Simulation summary

Task: estimate the GGA-PBE result for WNb3O8 (#47).
Answer: calculated density 6.918 g cm⁻³, mean nearest-neighbor separation 2.019 Å, length of lattice vector a 2.858 Å, length of lattice vector b 7.029 Å, cell length c 7.056 Å and mean interatomic distance between niobium and its 6 nearest neighbouring atoms 2.063 Å

Task: estimate the GGA-PBE result for a neutral F vacancy (site 3 of 4) in Mg3NiF8 (P2/m) (24-atom cell, from the pure elements) (remark: doubtful: it includes the strain energy of another functional's geometry).
Answer: formation energy E_f 4.51 eV

Q: What does PET-OMat-S (machine-learned potential) give for a neutral missing selenium atom (next to 3 Ta) in TaTiSe4 (#187) (24 atoms per supercell, pure elements as reference) (remark: doubtful: it includes the strain energy of another functional's geometry)?
A: The formation energy E_f is 2.51 eV.

Q: What does PBE0 give for PbAs2O6 (#162)?
A: The calculated band gap is 4.10 eV.

Task: estimate the BLYP result for CoNiTi2O6 (#146) (remark: not the ground state; doubtful).
Answer: CBM effective mass 6.67 m_e

Task: estimate the GGA-PBEsol result for a (11-20) slab of iron platinum (FePt) (#166) (thickness t = 4.0 Å).
Answer: work function Φ 4.91 eV

Task: estimate the LDA result for Y2Sc4AlInN8 (Fmmm).
Answer: calculated band gap 0.45 eV

Q: What does GGA-PBE give for a (100) slab of YScPb (#139) (thickness t = 6.7 Å)?
A: The mean nearest-neighbor separation is 3.140 Å, the film thickness (nucleus to nucleus) is 4.886 Å and the minimum distance between any two atoms is 3.094 Å.

Task: estimate the LDA result for an ultrathin sheet of BiTaSe4 (#10) (number of layers: 1).
Answer: work function Φ 5.60 eV

Task: estimate the HSE03 result for an ultrathin sheet of SnPbPt2S3Se5.
Answer: calculated band gap 0.89 eV

Task: estimate the PBE0@PBE result for a sheet of SnGeSeTe (Pmc21) (2 layers).
Answer: calculated band gap 1.73 eV

Experimentally, bulk BaTeO3 (P21/m) has a band gap of 3.7 eV (powder, diffuse reflectance).
Task: estimate the r²SCAN result for a (001) slab of barium tellurite (BaTeO3) (#11) (thickness t = 6.8 Å).
Answer: calculated band gap 4.10 eV

Q: What does GGA-PBE give for the (100) surface of Ag2IBr (P4/nmm) (6.4 Å film)?
A: The electron affinity χ is 4.81 eV.

Q: What does r²SCAN+D3(BJ) give for a (010) slab of InGaAlP3 (#8) (thickness t = 3.9 Å)?
A: The electron affinity χ is 3.58 eV.

Q: What does GGA-PBEsol give for Ba2WTeO8 (#82)?
A: The formation energy from the elements is -2.26 eV per atom.

Task: estimate the GGA-PBE result for the (11-20) surface of Na2TaNbO6 (R-3) (11.1 Å film).
Answer: calculated band gap 2.81 eV

In experiments on Ga0.5In0.5As (alloy, F-43m), the band gap is 0.72 eV (polycrystal, 300 K, direct, n = 5e16 to 2.5e18 cm-3, photoconductivity).
Q: What does optB88-vdW give for CuPt-type Ga0.5In0.5As?
A: The calculated band gap is 0.00 eV.

Q: What does HSEsol give for InGaPAs (#156)?
A: The calculated band gap is 0.58 eV.

In experiments on PdCoO2 (R-3m), the work function is 7.8 eV (single crystal, (0001) face, scanning tunnelling microscopy).
Q: What does LDA give for a (11-20) slab of delafossite PdCoO2 (#166) (thickness t = 8.4 Å)?
A: The work function Φ is 5.05 eV.

Q: What does GGA-PBEsol give for a (001) slab of lanthanum lutetium oxide (LaLuO3) (#62) (thickness t = 8.7 Å)?
A: The surface energy γ is 1.14 J/m².

Task: estimate the GGA-PBEsol result for Gd2Bi4O8ICl (#139).
Answer: formation energy from the elements -2.06 eV per atom

Task: estimate the revPBE result for a (100) slab of Pb4SnSeTe4 (#44) (thickness t = 4.6 Å).
Answer: calculated lowest direct band-gap energy E_dir 1.126 eV

Q: What does HSE06@PBE give for an ultrathin sheet of ordered Hf0.5Zr0.5Se2 (#11) (number of layers: 1)?
A: The E_vac − E_VBM is 5.91 eV.

Q: What does PET-OMat-S (machine-learned potential) give for ordered W0.5Mo0.5Si2 (#67)?
A: The polycrystalline shear modulus in the Voigt-Reuss-Hill approximation is 159.2 GPa and the VRH Young's modulus is 380.8 GPa.